DFT results

[DFT-r2SCAN] BeIr2Pt6Si3(2 2 1) surface in Cmmm: γ_surf = 2.18 J/m2
[DFT-r2SCAN] ThCr2Si2-type Co2RbSe2: maximum on-site magnetic moment = 2.08 Bohr magnetons, μ0M = 0.00 T, FM stabilisation energy against the most favourable competing order = -8 meV per magnetic atom; vs experimental value: ordered moment 0.59 μB (single crystal, for Co, SQUID-VSM magnetisation)
[DFT-r2SCAN] AsNiSc in F-43m: heat of formation = -1.08 eV atom⁻¹
[DFT-HSE06] BC14NSi16 in P1: computed band gap = 1.22 eV
[perturbation theory (r2SCAN)] rock-salt indium nitride: electronic relative permittivity εel provided to AMSET = 8.9
[r2SCAN, from the Fermi surface] Sb6Sn5 in Cmmm: mean plasma frequency = 7.80 eV
[DFT-PBEsol] Nd2O5Ti in P2_1/c: average volume per atom = 14.8 Å³/atom; vs experimental value: Nd2O5Ti (Pnma): volume 14.61 Å³/atom (diffraction)
[DFT-r2SCAN] imiterite (Ag2HgS2) in P21/c: heat of formation = -0.16 eV atom⁻¹
[r2SCAN+rVV10] Cs2NiTe2 in Pbam: heat of formation = -0.85 eV atom⁻¹
[HSEsol] GeO5Te in C2/c: total magnetic moment per atom = 0.00 μB per atom
[an index that was given by hand] AgAlCdSe2Te in C222_1, gap: HSE06, wavelength: 248, period: 100, width: 30, height: 150 (remark: with an index that was given by hand): WGP ER (λ = 248 nm) = 63.7 dB, n_film(248 nm) = 2.76, Im(ñ) of the film at 248 nm = 1.61
[AMSET without the carriers' screening of phonons (r2SCAN's bands fitted to HSE06's, with spin-orbit coupling)] Ba2AgP in Fm-3m, temperature: 600, bands: hse06, carriers: holes, doping: 19: AMSET-calculated hole mobility μh at 600 K = 58 cm² V⁻¹ s⁻¹, second-best-axis μp at 600 K computed with AMSET = 58 cm² V⁻¹ s⁻¹, relative contribution of polar optical phonons to hole scattering in the pure crystal at 600 K = 90 %, Fröhlich scattering rate for holes in the pristine material at 600 K = 84.8 per ps, AMSET carrier mobility at a p-type doping level of 10¹⁹ cm⁻³ and T = 600 K = 55 cm² V⁻¹ s⁻¹, electrical conductivity σ computed with AMSET for 10¹⁹ cm⁻³ hole doping at 600 K = 88 S/cm
[HSEsol] CdCsLuSe3 in Cmcm: computed direct band gap = 3.04 eV, computed SOC-corrected band gap = 2.90 eV, D_calc = 6.03 g/cm³, E_compound − E_competing phases = 2 meV atom⁻¹
[r2SCAN+U] MgMnPt2O6 in R3: maximum on-site magnetic moment = 4.10 Bohr magnetons, μ0M = 0.00 T, FM stabilisation energy against the most favourable competing order = -7 meV per magnetic atom
[DFT-r2SCAN] MgNbB4 in Pmmm, (021) surface: work function = 4.30 eV
[DFT-r2SCAN] PaB4 in P4/mbm: heat of formation = -0.64 eV atom⁻¹
[DFT-r2SCAN] Hf4Nb2O13 in Ima2: total magnetic moment per atom = 0.00 μB per atom
[r2SCAN+rVV10] GeS2Sn(0 1 0) surface in Pmc2_1: γ_surf = 0.38 J/m2
[DFT-r2SCAN] CaIn4Sn4 in I4/mmm: average volume per atom = 27.1 Å³/atom
[DFT-r2SCAN] Al2MgP4Si in Cm: average volume per atom = 20.7 Å³/atom
[the Boltzmann equation for a metal (on r2SCAN's electron-phonon coupling, with PBEsol's spin-orbit correction)] CaH4Th in P4/mmm, spin-orbit: if heavy: ρph(300 K) from r2SCAN with any SOC correction = 22.65 μΩ cm, ρph(300 K) along the best-conducting direction (r2SCAN, SOC-corrected where applicable) = 17.49 μΩ cm, maximum-to-minimum directional resistivity ratio from r2SCAN with any spin-orbit coupling correction = 1.52, r2SCAN electron mean free path at 300 K, including any spin-orbit correction = 10.8 nm, τ_Drude (300 K, r2SCAN, SOC-corrected where applicable) = 15.6 fs, line resistivity at 8 nm linewidth and 300 K (square cross-section, r2SCAN with any spin-orbit coupling correction) = 26.1 μΩ cm
[r2SCAN+D4] PtTe in P-3m1: bulk elastic modulus = 58 GPa
[r2SCANh] Cd2GeSe2Sn2Te3 in R3m: computed direct band gap = 1.33 eV, computed SOC-corrected band gap = 1.12 eV, D_calc = 5.86 g/cm³, E_compound − E_competing phases = 46 meV atom⁻¹
[Boltzmann equation in PET-OMat, on a structure that the potential relaxed and DFT didn't] Ba2NiMoO6 in Fm-3m, temperature: 300, grain: 50: relative coherence contribution to the lattice thermal conductivity at 300 K (BTE, machine-learned potential) = 5.08 %, MLIP-BTE ratio of four-phonon to total scattering for heat-conducting modes at T = 300 K = 8.3 %, phonon MFP at 50% of cumulative κL at 300 K from the Boltzmann transport equation with an MLIP = 22.4 nm, 300 K lattice thermal conductivity (LTC) along a from the Peierls–Boltzmann equation using a machine-learned potential = 5.63 W m⁻¹ K⁻¹, phononic thermal conductivity κph parallel to the crystallographic b axis at 300 K from the BTE with a machine learning potential (MLP) = 5.63 W m⁻¹ K⁻¹, κL,c(300 K) from MLIP + phonon BTE = 5.63 W m⁻¹ K⁻¹